First-principles data

Ca2IrCuC (space group P4/mmm); HSE06 hybrid DFT (remark: without LO-TO splitting); top zone-centre optical mode: 808 cm-1
CaCu2P (space group I-4m2); HISS (remark: without LO-TO splitting); top zone-centre optical mode: 355 cm-1
InSbCl6 (space group P312); BEEF-vdW (remark: without LO-TO splitting); top zone-centre optical mode: 247 cm-1
PdIn (space group Pm-3m), +2% biaxial strain in the (111) plane, other dimensions held; r2SCAN meta-GGA (remark: without LO-TO splitting); top zone-centre optical mode: 135 cm-1
Nb5V (space group C2/m); PET-OMAD-S (machine-learned potential) (remark: without LO-TO splitting); top zone-centre optical mode: 191 cm-1
CoPdAgIn (space group Pmmm), in the PtPdAgIn lattice; HSE06 hybrid DFT (remark: without LO-TO splitting); top zone-centre optical mode: 189 cm-1
Si3Ge7 (space group R3m), +2% (0001) biaxial strain; DFT (PBEsol) (remark: without LO-TO splitting); top zone-centre optical mode: 442 cm-1
Zr3C2 (space group P-3m1), +1.5% (11-20) biaxial strain; rev-vdW-DF2 (remark: without LO-TO splitting); top zone-centre optical mode: 558 cm-1
AgIr2CuAl4 (space group P4mm); DFT (PBEsol) (remark: without LO-TO splitting); top zone-centre optical mode: 411 cm-1
Rb3AgBr2 (space group I4/mmm); DFT (PBEsol) (remark: without LO-TO splitting); top zone-centre optical mode: 82 cm-1
Ag2CdSnSTe3 (space group Cm); PET-OMat-S (machine-learned potential) (remark: without LO-TO splitting); top zone-centre optical mode: 272 cm-1
aluminium (space group Cmcm); DFT (PBEsol) (remark: without LO-TO splitting); top zone-centre optical mode: 343 cm-1
IrAl5 (space group Pmmm), +0.8% (010) biaxial strain; PET-OMAD-S (machine-learned potential) (remark: without LO-TO splitting); top zone-centre optical mode: 394 cm-1
In3AlAs2Sb2 (space group Cmm2); SevenNet-l3i5 (machine-learned potential) (remark: without LO-TO splitting); top zone-centre optical mode: 308 cm-1
MgZrNi2 (space group P4/mmm); SevenNet-l3i5 (machine-learned potential) (remark: without LO-TO splitting); top zone-centre optical mode: 272 cm-1
Hf2WC3 (space group P-3m1); PET-OMat-S (machine-learned potential) (remark: without LO-TO splitting); top zone-centre optical mode: 640 cm-1
MgLuNO (space group P4/mmm); PET-OMAD-S (machine-learned potential) (remark: without LO-TO splitting); top zone-centre optical mode: 515 cm-1
α-magnesium dihydride (space group P4_2/mnm); r2SCAN meta-GGA (remark: without LO-TO splitting); top zone-centre optical mode: 1533 cm-1
PbMgZn2Se2Te2 (space group Cm); PET-OMat-S (machine-learned potential) (remark: without LO-TO splitting); top zone-centre optical mode: 247 cm-1
ScZrRuCo (space group P4mm), +2.4% biaxial strain parallel to (100), zero out-of-plane strain; PET-OMat-S (machine-learned potential) (remark: without LO-TO splitting); top zone-centre optical mode: 274 cm-1
γ-magnesium orthogermanate; PET-OMat-S (machine-learned potential) (remark: without LO-TO splitting); top zone-centre optical mode: 717 cm-1; vs experiment: highest zone-centre phonon 777 cm⁻¹ (powder, Raman)
wolframite-type scandium orthotantalate, -1% [010] uniaxial strain; DFT (PBEsol) (remark: without LO-TO splitting); top zone-centre optical mode: 819 cm-1
CoBiS4 (space group C2/m); r2SCAN+rVV10 (remark: without LO-TO splitting); top zone-centre optical mode: 340 cm-1
In2AlGaSe4 (space group I-42m); r2SCAN meta-GGA (remark: without LO-TO splitting); top zone-centre optical mode: 393 cm-1